Simulation summary

[r2SCAN+D3(BJ)] cubic Bi2O3 in Fd-3m, no. 227, +1% equibiaxial strain in (111), other strain components zero: mean nearest-neighbour distance = 2.116 Å, shortest bond length from O to its first coordination sphere = 2.115 Å, distance from oxygen to the furthest atom in its first coordination sphere = 2.117 Å
[DFT (PBEsol)] cubic GeS in Fm-3m, no. 225, lattice parameters set to GeSe values: mean nearest-neighbour distance = 2.781 Å, average of the 6 shortest interatomic distances from the S site = 2.781 Å
[DFT (PBE)] tetragonal ordered InP0.5As0.5 in P-4m2, no. 115, +2% equibiaxial strain in (110), other strain components zero: mean nearest-neighbour distance = 2.651 Å, shortest bond length from P to its first coordination sphere = 2.636 Å, distance from phosphorus to the furthest atom in its first coordination sphere = 2.636 Å
[rVV10] triclinic PdPtSe4O10 in P-1, no. 2, [001] axis strained by +2.4%, remaining dimensions unchanged: mean nearest-neighbour distance = 1.787 Å, shortest bond length from Pd to its first coordination sphere = 2.061 Å, distance from palladium to the furthest atom in its first coordination sphere = 2.066 Å
[DFT (PBE)] IrCo2Ni in Pmmm, +3.6% shear strain between [010] and [001] (remark: not the ground state): mean nearest-neighbour distance = 2.493 Å, shortest bond length from Ni to its first coordination sphere = 2.498 Å, distance from nickel to the furthest atom in its first coordination sphere = 2.584 Å
[DFT (PBEsol)] L10 NiFe in P4/mmm, no. 123, +3% equibiaxial strain in (110), other strain components zero: mean nearest-neighbour distance = 2.504 Å, shortest bond length from Ni to its first coordination sphere = 2.504 Å, distance from nickel to the furthest atom in its first coordination sphere = 2.558 Å
[DFT (r2SCAN)] YAg in Cmcm, on the lattice of CaAg: mean nearest-neighbour distance = 3.049 Å, average of the 7 shortest interatomic distances from the Y site = 3.184 Å
[DFT (LDA)] In2S3 in I41/amd, -1.5% biaxial strain in the (001) plane, other dimensions held: mean nearest-neighbour distance = 2.480 Å, shortest bond length from In to its first coordination sphere = 2.436 Å, distance from indium to the furthest atom in its first coordination sphere = 2.640 Å
[DFT (PBEsol)] trigonal Ga3P2As in P3m1, no. 156, lattice parameters set to Al3P2As values: mean nearest-neighbour distance = 2.379 Å, average of the 4 shortest interatomic distances from the Ga site = 2.398 Å
[DFT (r2SCAN)] HfTaCN in R3m, on the lattice of HfZrCN: mean nearest-neighbour distance = 2.280 Å, average of the 6 shortest interatomic distances from the Ta site = 2.292 Å
[DFT (PBEsol)] YSi2 in P6/mmm, +3% biaxial strain in the (0001) plane, other dimensions held: mean nearest-neighbour distance = 2.648 Å, shortest bond length from Y to its first coordination sphere = 3.104 Å, distance from yttrium to the furthest atom in its first coordination sphere = 3.104 Å
[DFT (PBE)] TiV2NbO8 in C2/m, +1% biaxial strain in the (010) plane, other dimensions held: mean nearest-neighbour distance = 1.966 Å, shortest bond length from V to its first coordination sphere = 1.959 Å, distance from vanadium to the furthest atom in its first coordination sphere = 2.035 Å
[DFT (PBEsol)] trigonal TiSi2C3 in P3m1, no. 156, -2.25% equibiaxial strain in (0001), other strain components zero: mean nearest-neighbour distance = 1.885 Å, shortest bond length from Ti to its first coordination sphere = 1.947 Å, distance from titanium to the furthest atom in its first coordination sphere = 2.056 Å
[DFT (r2SCAN)] cubic InF3 in Fm-3m, no. 225, lattice parameters set to BiF3 values: mean nearest-neighbour distance = 2.472 Å, average of the 8 shortest interatomic distances from the In site = 2.472 Å
[DFT (PBEsol)] rhombohedral Zr2CoAuSn2 in R3m, no. 160, lattice parameters set to Zr2IrAuSn2 values: mean nearest-neighbour distance = 2.656 Å, average of the 8 shortest interatomic distances from the Co site = 2.686 Å
[DFT (r2SCAN)] tetragonal HfZrNbN3 in I4mm, no. 107, +2% equibiaxial strain in (110), other strain components zero: mean nearest-neighbour distance = 2.225 Å, shortest bond length from Nb to its first coordination sphere = 2.255 Å, distance from niobium to the furthest atom in its first coordination sphere = 2.398 Å
[rev-vdW-DF2] trigonal InGaNBi in P3m1, no. 156, shear strain of +3.38% between the [11-20] and [1-100] directions: mean nearest-neighbour distance = 2.246 Å, shortest bond length from Ga to its first coordination sphere = 1.927 Å, distance from gallium to the furthest atom in its first coordination sphere = 1.927 Å
[DFT (PBEsol)] MnV in Pm-3m: mean nearest-neighbour distance = 2.465 Å, lattice parameter along the a axis = 2.846 Å, average of the 8 shortest interatomic distances from the V site = 2.465 Å [measured: a = 2.904 Å (powder, X-ray Debye-Scherrer)]
[DFT (PBEsol)] trigonal MgZn2O3 in P3m1, no. 156, +1.5% equibiaxial strain in (10-10), other strain components zero: mean nearest-neighbour distance = 1.992 Å, shortest bond length from Zn to its first coordination sphere = 1.993 Å, distance from zinc to the furthest atom in its first coordination sphere = 2.006 Å
[PBE+D3(BJ)] trigonal ordered InTe0.5Se0.25S0.25 in P3m1, no. 156, shear strain of +4.5% between the [0001] and [1-100] directions: mean nearest-neighbour distance = 2.726 Å, shortest bond length from S to its first coordination sphere = 2.605 Å, distance from sulfur to the furthest atom in its first coordination sphere = 2.610 Å
[DFT (PBEsol)] cubic Li2IrCd in F-43m, no. 216, lattice parameters set to Li2IrGa values: mean nearest-neighbour distance = 2.576 Å, average of the 8 shortest interatomic distances from the Cd site = 2.576 Å
[r2SCAN+D3(BJ)] orthorhombic ordered BiSeI0.5Cl0.5 in Pmn2_1, no. 31, lattice parameters set to Bi2S2ICl values: mean nearest-neighbour distance = 2.835 Å, average of the 3 shortest interatomic distances from the Se site = 2.790 Å
[DFT (PBE)] rhombohedral CaCdFe4O8 in R3m, no. 160, lattice parameters set to CaZnFe4O8 values: mean nearest-neighbour distance = 1.961 Å, average of the 4 shortest interatomic distances from the Cd site = 2.115 Å
[DFT (PBE)] orthorhombic Ga3PSb2 in Imm2, no. 44, lattice parameters set to Ga3AsSb2 values: mean nearest-neighbour distance = 2.528 Å, average of the 4 shortest interatomic distances from the P site = 2.471 Å